rev-vdW-DF2 predicts that Ga₂PBr (P6̄m2) has a cell volume per atom of 29.7 Å^3/atom.
PBE+U predicts that BaSr₂Co₃O₆ (P6₃22) has a cell volume per atom of 17.8 Å^3/atom.
DFT (LDA) predicts that TiMo₃Fe₈ (P3m1) has a cell volume per atom of 11.4 Å^3/atom.
DFT-PBEsol gives ordered BaZr₀.₅Ti₀.₅O₃ (P4/mmm) (+0.75% uniaxial strain along [110]) a cell volume per atom of 13.7 Å^3/atom.
DFT-PBEsol gives BaH₂ (Fm3̄m) a cell volume per atom of 20.6 Å^3/atom. When BaH2 (Pnma) is measured, the volume is 18.54 Å³/atom (diffraction).
PET-OMat-S (machine-learned potential) predicts that alpha-Fe (+1.2% uniaxial strain along [001]) has a cell volume per atom of 11.4 Å^3/atom. In the lab, unstrained Fe (Im-3m) shows a volume of 11.70 Å³/atom (8 K, diffraction).
PBE+D3(BJ) gives ordered Mo₀.₇₅W₀.₂₅Se₂ (Imm2) (+1.2% biaxial strain in the (010) plane) a cell volume per atom of 20.2 Å^3/atom.
PET-OMat-S (machine-learned potential) gives TiSi₅C₆ (P3m1) (-0.5% uniaxial strain along [11-20]) a cell volume per atom of 10.9 Å^3/atom.
PET-OMat-S (machine-learned potential) gives GeSe₂ (I4̄2d) (+1.5% uniaxial strain along [001]) a cell volume per atom of 30.0 Å^3/atom.
DFT-PBEsol predicts that SnO₂ (P3₂21) has a cell volume per atom of 16.4 Å^3/atom. When SnO2 (P42/mnm) is measured, the volume is 11.97 Å³/atom (diffraction).
SevenNet-0 (machine-learned potential) predicts that Ca₂BiTaO₆ (P4/mmm) has a cell volume per atom of 15.1 Å^3/atom.
DFT-PBE predicts that ScGe2TaS6 (Fm-3m) has a cell volume per atom of 22.9 Å^3/atom.
DFT-PBE gives YInAl₂O₆ (R32) a cell volume per atom of 10.4 Å^3/atom.
DFT-PBEsol predicts that ordered Ge₀.₅Si₀.₅O₂ (C2) (+3% uniaxial strain along [001]) has a cell volume per atom of 16.6 Å^3/atom.
CHGNet 0.3.0 (machine-learned potential) gives infinite-layer CaCuO₂ a cell volume per atom of 12.0 Å^3/atom.
DFT-PBE gives SnGe₂N₄ (Pm) a cell volume per atom of 14.0 Å^3/atom.
PET-OMat-S (machine-learned potential) gives ordered Ga₀.₂Sc₀.₈N (R3m) a cell volume per atom of 14.1 Å^3/atom.
DFT-PBE predicts that NiAs-type PtSb (P6₃/mmc) has a cell volume per atom of 21.8 Å^3/atom. In the lab, it shows a volume of 20.10 Å³/atom (diffraction).
DFT (LDA) gives Mg3SiTe (Pmmm) a cell volume per atom of 25.8 Å^3/atom.
DFT (r2SCAN) predicts that Na3ScF6 (P21/c) has a cell volume per atom of 12.8 Å^3/atom. As measured, Na3ScF6 (P21/c) has a volume of 13.20 Å³/atom (diffraction).
DFT-PBEsol predicts that ordered YTa₀.₅Nb₀.₅O₄ (C2) (-2.25% biaxial strain in the (100) plane) has a cell volume per atom of 11.7 Å^3/atom.
DFT (LDA) predicts that MnNiSSe (Pmc21) (-1% uniaxial strain along [100]) has a cell volume per atom of 16.5 Å^3/atom.
GFN1-xTB (tight binding) predicts that BN (Fmm2) (+2.4% biaxial strain in the (010) plane) has a cell volume per atom of 9.7 Å^3/atom. Experiment gives unstrained BN (F-43m) a volume of 5.91 Å³/atom (diffraction).
DFT-PBE gives AlBNAs (R3m) (-1.5% biaxial strain in the (0001) plane) a cell volume per atom of 12.3 Å^3/atom.
DFT-PBE gives In₃NPAs (P3m1) (+4.5% biaxial strain in the (0001) plane) a cell volume per atom of 25.3 Å^3/atom.
r2SCAN+rVV10 predicts that Ge₂Si₅C₅ (P3m1) (at 1 GPa) has a cell volume per atom of 12.3 Å^3/atom.
DFT (r2SCAN) predicts that ordered In₀.₆Al₀.₄As (Cm) (+1.5% biaxial strain in the (001) plane) has a cell volume per atom of 26.5 Å^3/atom.
PET-MAD-S 1.6 (machine-learned potential) predicts that YLuGa₂O₆ (I4̄2m) (at 7.5 GPa) has a cell volume per atom of 10.4 Å^3/atom.
DFT (r2SCAN) gives thortveitite-type Mn₂V₂O₇ (+1.5% uniaxial strain along [100]) a cell volume per atom of 12.5 Å^3/atom. In the lab, unstrained Mn2V2O7 (C2/m) shows a volume of 12.85 Å³/atom (diffraction).
DFT (LDA) gives Ga₂AlNAs₂ (I4̄m2) a cell volume per atom of 18.2 Å^3/atom.
PET-OMat-S (machine-learned potential) predicts that Sc₅AlN₆ (C2/m) (-1.5% biaxial strain in the (001) plane) has a cell volume per atom of 10.8 Å^3/atom.
DFT (r2SCAN) gives ordered Ta₃Ge₀.₅Si₀.₅ (Pm3̄) (-2% biaxial strain in the (001) plane) a cell volume per atom of 16.4 Å^3/atom.